Simulation summary

Calculations on cuprostibite (Cu₂Sb) with LDA yield a net spin moment of 0.00 μ_B/atom.
Calculations on BiK₃O₄ (P2/c) with r²SCAN+rVV10 yield a calculated density of 4.78 g cm⁻³, an energy above the lowest-energy combination of other phases of -47 meV per atom and an atomization energy per atom of 3.58 eV atom⁻¹.
Calculations on CsLiS (P4/nmm) with r²SCAN+rVV10 yield a calculated density of 3.75 g cm⁻³, an energy above the lowest-energy combination of other phases of -23 meV per atom and an atomization energy per atom of 3.24 eV atom⁻¹.
With r2SCAN, we obtain for FOSc (Fdd2) a V/N of 11.4 Å³/atom. In the lab, FOSc (P21/c) shows a volume of 11.46 Å³/atom (diffraction).
Calculations on CaLaRh₂Si₂ (P4/nmm) with r²SCAN+rVV10 yield a V/N of 20.1 Å³/atom.
With PBE, we obtain for As₅CsTh₄ (R-3m) a ΔHf of -1.20 eV atom⁻¹.
With r2SCAN, we obtain for Cu₂NiZn (P4/mmm) a calculated density of 9.06 g cm⁻³, an energy above the lowest-energy combination of other phases of 6 meV per atom, an atomization energy per atom of 3.60 eV atom⁻¹ and a DOS at the Fermi level of 0.25 per eV per atom.
With r2SCAN, we obtain for BaNiP (Cmce) a ΔHf of -1.02 eV atom⁻¹.
Calculations on hexagonal CW (P-6m2) with r2SCAN yield a shear modulus of elasticity of 297 GPa and an E-modulus of 715 GPa. When CW (P-6m2) is measured, the shear modulus is 270 GPa (298 K) and the Young's modulus is 706 GPa (hexagonal).
With evGW0, we obtain for Ba(OH)₂·H₂O (Pmc2₁) a theoretical E_gap of 7.88 eV.
With r2SCAN, we obtain for Ni3Ir5 (P-4m2) a max. atomic moment of 0.53 μ_B, a magnetization of 0.00 T, a magnitude of the spin polarisation of the Fermi-level density of states of 0.0 % and a lowest energy among non-FM spin configurations, referenced to FM of -4.6 meV per magnetic atom.
Calculations on Ba3CaPo2S3 (P63/mcm) with r2SCAN yield a ΔHf of -1.96 eV atom⁻¹.
Calculations on EuOs₂Si₂ (I4/mmm) with r2SCAN yield a net spin moment of 1.40 μ_B/atom.
Calculations on CuIn₂Se₄Tl (R3m) with r2SCAN yield a net spin moment of 0.00 μ_B/atom.
With r2SCAN, we obtain for Li5ScO4 (P2/m) a ΔHf of -2.46 eV atom⁻¹.
With PBEsol, we obtain for In4PAs3 on AlGa3Sb4 at −1% strain, cation first a magnitude of the barrier-layer strain εb of 0.456 %.
Calculations on Al₂Be₃Pd (R-3m) with r2SCAN yield a ΔHf of -0.29 eV atom⁻¹.
Calculations on Y3ThN4 (Pm-3m) with r2SCAN yield a V/N of 15.4 Å³/atom.
Calculations on AgF₇Sn (P-1) with r²SCAN+rVV10 yield a net spin moment of 0.00 μ_B/atom.
With HSE06+D3, we obtain for PPtSb (Pbca) a theoretical E_gap of 0.94 eV.
With r2SCAN, we obtain for In₂Pt (Fm-3m) a theoretical E_gap of 0.00 eV.
Calculations on a (110)-oriented AcPt₃S₄ surface (Pm-3n) with r²SCAN+rVV10 yield a specific surface energy of 0.95 J m⁻².
With VASP (PBE, half hole), we obtain for the H₃C-Si-Si-OCH₃ dimer structure an O 1s binding energy shift of -0.12 eV and a Si(2p) core-electron binding energy shift at the left atom of 0.32 eV.
Calculations on As incorporated on the Se sublattice in AlCaLi₃Se₂Te₂ (Pnma) with the study of a defect (r²SCAN+rVV10, against HSE06's band edges, with one trapped carrier's self-interaction removed) yield a ΔEf of the defect at midgap under optimal growth conditions for its formation of 0.81 eV.